Calculated properties

LaCu₂Zn₂B (space group P4/mmm, No. 123) by GGA-PBEsol → average volume per atom 15.4 Å3/atom
YIn2Ga2N5 (space group Imm2) by HSE → electron effective mass 0.16 m0
TaIr (space group P4/mmm) by MS2 → average volume per atom 15.5 Å3/atom; vs experimental value: TaIr (Pmma): volume 15.47 Å³/atom (diffraction)
VSnO4 (space group I41md) by HSEsol → largest on-site spin moment 0.873 μ_B
NiAs-type chromous sulfide, in the unit cell of NbS by BLYP → lowest Γ-point phonon frequency excluding acoustic modes (imaginary reported as negative) 92.94 cm^-1
Sc₃Se₂S₂ (space group C2/m, No. 12), (001) biaxial strain, ε∥ = +3%, ε⊥ = 0 by vdW-DF-C09 → density of states within about 0.2 eV of the Fermi energy 0.331 states/eV per atom
ordered RbGaSi₀.₅Ge₀.₅ (space group P-6m2, No. 187), +2% (0001) biaxial strain by LDA → average volume per atom 28.9 Å3/atom
In₃PTe₂ (space group I4/mmm, No. 139) by GGA-PBEsol → average volume per atom 26.1 Å3/atom
AcZn2PN4 (space group I-42m) by rSCAN (remark: doubtful: it includes the strain energy of another functional's geometry) → formation energy per atom -0.86 eV/atom
ordered GaTe₀.₁₂₅Se₀.₈₇₅ (space group P3m1, No. 156), -1.5% uniaxial deformation along [11-20] by r2SCAN+D3(BJ) → average lateral strain 0.316 %
ordered TiS₀.₅Se₁.₂₅Te₀.₂₅ (space group P3m1, No. 156), in the unit cell of Hf₄S₂Se₅Te by r2SCAN+D3(BJ) → lowest Γ-point phonon frequency excluding acoustic modes (imaginary reported as negative) 12.19 cm^-1
tellurium(IV) oxide (TeO₂) (space group Fdd2, No. 43), +2% uniaxial deformation along [010] by HSE06+BSE → binding energy Eb of the lowest-energy direct exciton 0.540 eV, lowest optically allowed excitonic transition energy 4.565 eV, BSE refractive index at 589 nm 2.335; vs experimental value: unstrained TeO2 (phase not stated): refractive index 2.26 (at 633 nm, circularly polarised light)
Ti₆PdIn (space group Pm-3, No. 200) by rVV10 → formation energy per atom -0.19 eV/atom
PdCu₄Sb (space group F-43m, No. 216), +1.12% shear deformation between [001] and [110] by PET-OMAD-S (machine-learned potential) → energy relative to the unstrained structure 0.182 meV per atom, τ 0.414 GPa
SnHfO₃ (space group R3m, No. 160) by WC → calculated VBM–CBM gap 2.71 eV
InBiSe (space group P2₁/m, No. 11) by HSE06+D3(BJ) → bulk modulus B 23 GPa
SrPd₂Zn (space group R-3m, No. 166) by GGA-PBEsol → elastic stiffness coefficient c13 25.66 GPa, elastic stiffness coefficient c33 84.52 GPa, elastic stiffness coefficient c44 16.20 GPa, ħω_p (directional average) 5.062 eV, ab-plane unscreened plasma frequency 5.569 eV, intraband plasma energy for polarisation parallel to the c axis 3.853 eV
titanium(II) selenide (TiSe) (space group P6₃/mmc, No. 194), under uniaxial strain of +1% in the [0001] direction, other dimensions fixed by GGA-PBEsol → lowest Γ-point phonon frequency excluding acoustic modes (imaginary reported as negative) 171.5 cm^-1
diniobium pentoxide (Nb₂O₅) (space group C2/m, No. 12) by GGA-PBEsol (remark: doubtful: a label or description may not fit the structure that was computed) → average volume per atom 17.5 Å3/atom; vs experimental value: volume 14.64 Å³/atom (diffraction)
BaLuCuSe3 (space group Cmcm) by GGA-PBEsol → hole eff. mass (directional harmonic avg.) 0.396 m0, Voigt–Reuss–Hill shear modulus 29.40 GPa, isotropic Young's modulus in the Voigt–Reuss–Hill (VRH) scheme 74.56 GPa, ν_VRH 0.268, speed of sound (longitudinal, polycrystalline) 3.632 km s⁻¹
iron(IV) fluoride (FeF₄) (space group Cmmm, No. 65), +1.5% uniaxial deformation along [100] by HSE (remark: not the ground state) → magnetization M 0.00 μ_B/atom
ScGaCo2 (space group I4/mmm) by r²SCAN → average volume per atom 12.9 Å3/atom
Lu₂ZrP₃ (space group I4/mmm, No. 139) by r2SCAN+SOC → density of states within about 0.4 eV of the Fermi energy 0.250 states/eV per atom
AuNO₂F₆ (space group P2/m, No. 10), pressure: 2 GPa by HSE06+D3(BJ) → average volume per atom 12.4 Å3/atom
Sr₂AuO₂Br (space group R-3m, No. 166) by SevenNet-l3i5 (machine-learned potential) → bulk modulus B 48 GPa
ordered Ti₀.₇₅Hf₀.₂₅Al₂ (space group P3m1, No. 156) by GGA-PBEsol (remark: without LO-TO splitting) → maximum zone-center phonon frequency (no LO-TO splitting) 542 cm^-1
M'-yttrium orthotantalate (space group P2/c, No. 13), -2% (100) biaxial strain by CAM-B3LYP → calculated VBM–CBM gap 8.84 eV; vs experimental value: YTaO4 (P2/c): optical gap 5.1 eV (at an unstated temperature, from absorption and luminescence, on a powder)
VWRhPt (space group Pmmm, No. 47) by HSE (remark: without LO-TO splitting) → maximum zone-center phonon frequency (no LO-TO splitting) 245 cm^-1
LaHfPd₂Ga₂ (space group P-3m1, No. 164) by r²SCAN → phonon-limited basal-plane resistivity at 300 K 68.68 μΩ cm, phonon contribution to the c-axis resistivity at 300 K 152.1 μΩ cm, electron-phonon coupling parameter 1.017, electron mean free path λ (300 K) 2.280 nm
Zr6Ag3Al2In (space group Cmmm) by r2SCAN+rVV10 → density of states within about 0.4 eV of the Fermi energy 0.719 states/eV per atom, energy relative to the composition-weighted average of Zr₂AgAl and Zr₂AgIn in their P4/mmm forms 8.72 meV per atom
ordered Ta₀.₂₅Nb₀.₇₅B (space group Cm, No. 8) by PET-OMat-S (machine-learned potential) → lowest Γ-point phonon frequency excluding acoustic modes (imaginary reported as negative) 172.4 cm^-1
lutetium oxide bromide (LuOBr) (space group P4/nmm, No. 129), in the unit cell of LaOBr by HSE06+BSE → BSE refractive index at 589 nm 2.197